Simulation summary

Q: What does GGA-PBEsol give for Ba3HfTi2O9 (Cmm2) (remark: doubtful)?
A: The hole mass (harmonic mean over directions) is 1.162 m_e.

Task: estimate the GGA-PBE result for CoGeTi (P-62m).
Answer: magnetic moment 0.00 μB per atom

Task: estimate the GGA-PBE result for C3Ge2Si3 (Cmm2) (biaxially strained by +0.75% in the (001) plane) (remark: doubtful: the gap is so narrow that the bands may be crossed or inverted).
Answer: calculated band gap 0.04 eV

Task: estimate the GGA-PBEsol result for BeCd3S2Se2 (P3m1) ((11-20)-plane biaxial strain: +1%, cell clamped out of plane).
Answer: electron effective mass 0.12 electron masses

Task: estimate the MACE-MPA-0 (machine-learned potential) result for Hf2Ni (Fm-3m).
Answer: volume 19.9 Å³ per atom
As measured, Hf2Ni (I4/mcm) has a volume of 17.95 Å³/atom (diffraction).

Q: What does HSE give for a 2D sheet of B2NP (uniaxial Δa/a_0 = -0.8%, with a the shortest lattice vector)?
A: The electron affinity is 2.75 eV.

Q: What does r²SCAN give for SiO2 (Cc) (-1.2% uniaxial strain along [010])?
A: The volume is 14.8 Å³ per atom.
When unstrained SiO2 (Cc) is measured, the volume is 14.74 Å³/atom (diffraction).

Task: estimate the r²SCAN result for C2MoTi (R-3m) (remark: doubtful: it includes the strain energy of another functional's geometry).
Answer: formation energy -0.58 eV per atom

Q: What does AM05 give for Nb2O5 (niobium pentoxide) (I4/mmm)?
A: The calculated band gap is 0.96 eV.
Experiment gives Nb2O5 (amorphous) a band gap of 3.4 eV.

Task: estimate the r²SCAN result for NbP2Ta (Imm2) (Imm2 configuration, 17% heteroatomic pairs).
Answer: density 8.798 g/cm³, mean distance to the nearest neighbour 2.532 Å, lattice constant a 3.326 Å, lattice constant b 3.330 Å and lattice constant c 34.33 Å

Task: estimate the DFT-LDA result for Cu3Pd2 (P4/mmm) (applied [110]–[001] shear of +2.25%).
Answer: mean distance to the nearest neighbour 2.481 Å, shortest distance from Pd to its first shell of neighbours 2.512 Å and longest distance from Pd to its first shell of neighbours 2.939 Å

Task: estimate the PET-MAD-S 1.6+D3(BJ) (machine-learned potential) result for NaH4N3C3O4 (P-1) (under uniaxial strain of -1% in the [001] direction).
Answer: energy relative to the unstrained cell 0.223 meV/atom and uniaxial stress, positive in tension -0.837 GPa

Q: What does GGA-PBE give for Al2CdHfO6 (P-3m1) ((0001)-plane biaxial strain: +3%, cell clamped out of plane)?
A: The lowest optical phonon at the zone centre (negative if imaginary) is 70.29 cm⁻¹ and the mean electronic relative permittivity is 4.325.

Q: What does GGA-PBEsol give for BInNSb (R3m) (under uniaxial strain of -1.5% in the [11-20] direction)?
A: The volume is 16.9 Å³ per atom.

Task: estimate the r²SCAN result for Sn3GeSi3 (Cm).
Answer: volume 26.3 Å³ per atom

Task: estimate the revPBE result for InSb (indium antimonide) (remark: without LO-TO splitting).
Answer: highest zone-center phonon 162 cm⁻¹
Experiment gives it a highest zone-centre phonon of 180 cm⁻¹ (zinc blende, Raman spectroscopy).